Computed values

1. (010) Sr2Ni2Sn2N surface [C2/m], 10.4 Å thick film: r2SCAN+rVV10 surface energy 1.21 J/m²
2. ZnSnBi2 [I-42d], indium substituting for tin, on 1 of 8 sublattice sites: DFT (PBEsol) density of states within about 0.4 eV of the Fermi level 0.185 states/eV per atom
3. (10-10) NbCo2 surface [P63/mmc], 8.2 Å thick film: r2SCAN meta-GGA density of states within about 0.2 eV of the Fermi level 0.850 states/eV per atom, spin polarisation near the Fermi level -35.17 %, largest spin moment on one atom 1.949 μB
4. (100) Mg2HgZnS4 surface [I-42m], 14.2 Å thick film: HISS+SOC calculated band gap 3.23 eV
5. ZrPtS3Te [P3m1], neutral sulfur-on-tellurium antisite defect, 24-atom host supercell, chemical potentials taken from the elemental phases: r2SCAN+rVV10 defect formation energy -0.43 eV
6. (110) Ta4Ru5Zn surface [P4/mmm], 8.9 Å thick film: HSE06 hybrid DFT calculated band gap 0.00 eV
7. Pt5Au4 [I4/mmm]: r2SCAN+SOC density of states within about 0.2 eV of the Fermi level 0.722 states/eV per atom
8. (11-20) LaNiCuGa surface [R3m], 10.5 Å thick film: HSE06 hybrid DFT calculated band gap 0.00 eV
9. TaW2MoS8 [P1], neutral sulfur-on-tungsten antisite defect (site 1 of 2), supercell size: 24 atoms: r2SCAN+D3(BJ) mean outward shift of the defect site's first shell of neighbours 0.069 Å, largest shift of a host atom 0.149 Å
10. (11-20) SrTiO3 surface [R-3], 5.4 Å thick film: r2SCAN+D3(BJ)-ATM+SOC ionization potential 5.94 eV [measured: SrTiO3 (cubic perovskite, Pm-3m): ionisation energy = 7.5 eV ((001) face, photoelectron spectroscopy)]
11. Co4AgSe8 [I-4m2], neutral selenium self-interstitial, supercell size: 26 atoms: DFT (PBEsol) density of states within about 0.4 eV of the Fermi level 0.517 states/eV per atom
12. Pd6NiAu2Sn6 [P3m1]: r2SCAN meta-GGA lattice constant a 4.423 Å, lattice constant c 16.74 Å
13. (11-20) Ba6IrPt surface [R-3], 11.4 Å thick film: HSE06 hybrid DFT (remark: doubtful: it includes the strain energy of another functional's geometry) surface energy 0.44 J/m²
14. K4Cu2SbBi [Amm2], Hg substituting for Cu, 1 in 8: DFT-LDA (remark: doubtful: it includes the strain energy of another functional's geometry) substitution energy -0.16 eV
15. Ta3V4Sn [P4/mmm]: HSE06 hybrid DFT density of states within about 0.4 eV of the Fermi level 0.809 states/eV per atom
16. (101) Nb2WSi2 surface [P4/mbm], 9.3 Å thick film: r2SCAN meta-GGA calculated band gap 0.00 eV